PBEsol+SOC predicts that cubic Ba$_2$CoPO$_6$ (Fm$\bar{3}$m) (AFM stacking of FM (001) layers) has a net magnetic moment of 0.00 μB/atom. DFT (r2SCAN) predicts that CaMoMnP2 (I-4m2) (remark: doubtful: it relaxed to a cell whose proportions differ from the given one's by over 8%) has a net magnetic moment of 0.63 μB/atom. DFT (r2SCAN) gives Pb2FeTaO6 (Pmm2) (remark: not the ground state) a net magnetic moment of 0.50 μB/atom. HSE12 gives orthorhombic FeNi$_7$B$_4$ (Cmm2) (+3% shear deformation between [001] and [010]) a net magnetic moment of 0.41 μB/atom. PBEsol+SOC predicts that hexagonal BaCo$_2$Ge (P6$_3$/mmc) (under 6 GPa) (remark: doubtful) has a net magnetic moment of 0.29 μB/atom. DFT (r2SCAN) gives Nd2Co2Al (Immm) (at 20 GPa) a net magnetic moment of 1.24 μB/atom. HISS predicts that infinite-layer YNiO$_2$ (remark: doubtful) has a net magnetic moment of 0.25 μB/atom. DFT (LDA) gives U2RuGa8 (P4/mmm) (+2.4% uniaxial strain along [001]) (remark: not the ground state; doubtful) a net magnetic moment of 0.24 μB/atom. DFT (LDA) gives trigonal Li$_3$PrBi$_2$ (P$\bar{3}$m1) a net magnetic moment of 0.37 μB/atom. HISS predicts that rhombohedral MnPd$_2$Al$_4$ (R$\bar{3}$m) (cell parameters taken from MnNi$_2$Al$_4$) has a net magnetic moment of 0.52 μB/atom. DFT (r2SCAN) gives tetragonal Mn$_2$Ta$_5$ (I4/mmm) a net magnetic moment of 0.76 μB/atom. DFT (r2SCAN) gives cubic MnGa$_4$ (Im$\bar{3}$m) (remark: not the ground state) a net magnetic moment of 0.17 μB/atom. DFT-PBEsol predicts that monoclinic CuAgBiF$_8$ (Cm) (uniaxial [100] strain of -2.25%) has a net magnetic moment of 0.09 μB/atom. r2SCAN+rVV10 gives orthorhombic HfCo$_5$ (Cmmm) a net magnetic moment of 1.16 μB/atom. DFT (LDA) predicts that Heusler TiCo$_2$Al has a net magnetic moment of 0.14 μB/atom. When TiCo2Al (Fm-3m) is measured, the saturation moment per atom is 0.185 μB. PBEsol+SOC predicts that tetragonal VMnAl$_2$ (P4/mmm) (under biaxial strain of +3% in the (001) plane, other dimensions fixed) has a net magnetic moment of 0.57 μB/atom. optPBE-vdW predicts that tetragonal FeCoNi$_2$ (I4/mmm) (biaxial ε$_∥$ = +2.4%, (001) plane) has a net magnetic moment of 1.42 μB/atom. r2SCAN+rVV10 predicts that monoclinic Ag$_2$Sb$_2$MnSe$_6$ (C2/m) has a net magnetic moment of 0.38 μB/atom. mTASK predicts that MgVO3 (Cmcm) has a net magnetic moment of 0.20 μB/atom. DFT-PBEsol gives orthorhombic Hf$_2$TiVO$_8$ (Pmm2) (uniaxial [010] strain of -1.6%) a net magnetic moment of 0.08 μB/atom. DFT-PBEsol gives rhombohedral Co$_6$Al (R$\bar{3}$) (under 6 GPa) a net magnetic moment of 1.27 μB/atom. DFT (r2SCAN) predicts that tetragonal Fe$_6$GaGe (P4/mmm) has a net magnetic moment of 1.86 μB/atom. DFT (r2SCAN) gives tetragonal MnFe$_9$CoPt (I4/mmm) (I4/mmm-ordered, unlike-pair fraction 100%) a net magnetic moment of 2.53 μB/atom. r2SCAN+rVV10 gives monoclinic NiS$_2$F$_2$ (C2/m) a net magnetic moment of 0.36 μB/atom. DFT-PBEsol gives Cr3Rh13 (Amm2) a net magnetic moment of 0.16 μB/atom. DFT (LDA) predicts that cubic VPd$_3$ (Pm$\bar{3}$m) (up-up-down-down magnetic structure) has a net magnetic moment of 0.00 μB/atom. MS0 gives cubic CsRbCdNiF$_6$ (F$\bar{4}$3m) (AFM stacking of FM (111) layers) a net magnetic moment of 0.00 μB/atom. DFT-PBEsol predicts that CaFeSb2 (P4/nmm) (at 2 GPa) has a net magnetic moment of 0.00 μB/atom. DFT (r2SCAN) predicts that tetragonal Pt$_4$NiHg (P4/mmm) (cell parameters taken from Pt$_4$NiZn) has a net magnetic moment of 0.28 μB/atom. TM gives UCoGa (P-62m) (+2.4% biaxial strain in the (0001) plane) a net magnetic moment of 0.46 μB/atom. In experiments on unstrained UCoGa (P-62m), the saturation moment per atom is 0.2167 μB (spontaneous magnetization). TPSS gives ScVNO (P4/mmm) (on the lattice of LuVNO) a net magnetic moment of 0.00 μB/atom. WC predicts that Ba2WCuO6 (I4/mmm) (+2% biaxial strain in the (001) plane) (remark: doubtful: the run may have ended in a false, metastable or unconverged electronic or spin state) has a net magnetic moment of 0.00 μB/atom.